calcite-type FeCO3
functional: PBEsol
elastic stiffness c33: 135 GPa
elastic stiffness c44: 42.8 GPa
elastic stiffness c66: 65.0 GPa
expt.: C33 125 GPa (by Brillouin spectroscopy), C44 41 GPa (by Brillouin spectroscopy), C66 59 GPa (give or take 3, by Brillouin spectroscopy)

A15 Zr3Au
functional: r2SCAN+D4
formation enthalpy: -0.4 eV/atom